DFT results

Calculations on zinc germanium dinitride [P3m1] with PBE+D3 yield a volume of 12 Å³ per atom. Measurements on ZnGeN2 (Pna21) find a volume of 11.40 Å³/atom (diffraction).